DFT results

We ran PBE+D3(BJ) on CuInTe2 (#122) (remark: doubtful) and found that its stiffness matrix element C44 is 26.43 GPa, its polycrystalline Poisson's ratio ν (Hill average) is 0.331, its polycrystalline longitudinal sound velocity is 3.566 km s⁻¹, its transverse elastic wave velocity in the polycrystal is 1.791 km s⁻¹ and its Debye temperature from elastic constants is 191.7 K. Experiment gives CuInTe2 (I-42d) a Poisson's ratio of 0.313, a longitudinal speed of sound of 3.516 km/s (polycrystal, 295 K, ultrasonic pulse-echo), a transverse speed of sound of 1.85 km/s (at room temperature, by ultrasonic pulse-echo, on a polycrystal) and a Debye temperature of 195 K (chalcopyrite, calorimetric, 0 K value, low-temperature specific heat).
When the (111) surface of CaF2 (#225) (film thickness 6.2 Å) is calculated with PET-MAD-S 1.6 (machine-learned potential), the surface energy is 0.50 J m⁻². When it is measured, the surface energy is 0.45 J/m² (single crystal, (111) face, low temperature, cleavage).
We ran PBE on a neutral O vacancy (site 5 of 8) in HfZrTi2O8 (Pmm2) (24-atom cell) (remark: doubtful: the moment doesn't fit the electron count, so bands are partly filled on this k-mesh) and found that its total magnetic moment per cell is 0.750 Bohr magnetons and its highest spin moment of any atom is 0.058 Bohr magnetons.
We ran PBEsol on the (110) surface of CoNiGeSi (#26) (film thickness 8.4 Å) and found that its surface energy is 1.84 J m⁻².
We ran AM05 on the (100) surface of ordered In0.4Ga0.6As (#5) (film thickness 18.5 Å) and found that its calculated bandgap energy is 0.96 eV. In the lab, In0.4Ga0.6As (alloy, F-43m) shows a band gap of 0.9 eV (polycrystal, direct, n-type, extrapolated to 0 K, optical absorption).
We ran WC on the (0001) surface of beta-Ge3N4 (#176) (film thickness 4.6 Å) and found that its ionization energy is 5.99 eV.
We ran r2SCAN on a neutral Sn interstitial (Sn(i)) in ordered Zr0.5Ti0.5SnS4 (#12) (24-atom host supercell) and found that its largest displacement of a host atom is 0.248 angstrom.
When a sheet of HfSSe (#156) (1L) is calculated with HSE06@PBE, the CBM depth below vacuum is 4.66 eV.
When Lu8Te (#189) is calculated with r2SCAN, the cell length a is 8.950 angstrom, the c-axis lattice parameter is 3.690 angstrom, the density is 9.907 g/cm3, the mean nearest-neighbour distance is 3.209 angstrom and the mean Lu–neighbor distance (11 nearest neighbors) is 3.439 angstrom. Experimentally, Lu8Te (P-62m) has a = 9, c = 3.687 Å (diffraction).
When a neutral Se vacancy (VSe) in SrMgSe2 (#166) (-1.5% biaxial strain in the (0001) plane (cubic {111}), 28-atom supercell) is calculated with PBEsol, the average outward displacement of the defect's nearest neighbors is -0.062 angstrom and the largest displacement of a host atom is 0.077 angstrom.
When Ti substituting for W (site 2 of 2) in WMoN2 (P3m1) (1 in 8) is calculated with PBE+rVV10L, the electronic DOS in a window of about ±0.4 eV centered on the Fermi energy is 0.423 states/eV per atom.
When the (010) surface of TiSi (#65) (film thickness 8.1 Å) is calculated with PET-MAD-S 1.6 (machine-learned potential), the surface energy is 1.28 J m⁻².
We ran PBEsol on the (11-20) surface of ordered Hg0.8Zn0.2S (#160) (film thickness 8.3 Å) and found that its calculated bandgap energy is 0.88 eV.
We ran PBE on FeSi (#194) (remark: doubtful) and found that its net magnetic moment μ is 0.41 μB per atom. As measured, FeSi (phase not stated) has a saturation moment per atom of 0.1 μB (5 K, disordered alloy, per Fe atom, magnetisation measurements).
We ran PBEsol on the (101) surface of AgAu (#123) (film thickness 14.1 Å) and found that its electronic DOS in a window of about ±0.2 eV centered on the Fermi energy is 0.263 states/eV per atom.
When the (001) surface of LuN (#225) (film thickness 4.7 Å) is calculated with PBE, the mean nearest-neighbour distance is 2.208 angstrom, the height difference between the highest and lowest nuclei in the film is 2.246 angstrom and the smallest interatomic separation is 2.208 angstrom.
When KRb2Bi (#216) is calculated with r2SCAN, the formation energy from the elements is -0.49 eV per atom.
We ran vdW-DF-cx on a sheet of ordered Zr0.5Ti0.5Se2 (#10) (1L) and found that its work function φ is 5.45 eV.
When the (110) surface of CsCl-type LiAg (film thickness 11.2 Å) is calculated with rSCAN, the calculated bandgap energy is 0.00 eV.
When a neutral Au vacancy (VAu) in Cs4Au6S5 (#157) (pure-element reservoirs, 30-atom supercell) is calculated with PBEsol, the defect formation energy is 1.18 eV.
We ran PET-MAD-S 1.6 (machine-learned potential) on cubic BaTiO3 (#221) and found that its volume per atom is 12.7 A^3/atom. When BaTiO3 (Pm-3m) is measured, the volume is 12.87 Å³/atom (diffraction).
When Sn5Si4C3 (#8) is calculated with MACE-MPA-0 (machine-learned potential), the G_VRH is 24.49 GPa, the Hill-averaged Young's modulus is 65.95 GPa and the highest Gamma-point phonon wavenumber of the calculated cell is 603.7 cm⁻¹.
We ran WC on a (001) film of ScN (t ≈ 11 Å, outermost Sc atoms replaced with Ti) and found that its work function φ is 3.09 eV.
We ran r2SCAN on the (001) surface of InCl (Cmcm) (15.8 Å film) and found that its ionization energy is 5.07 eV.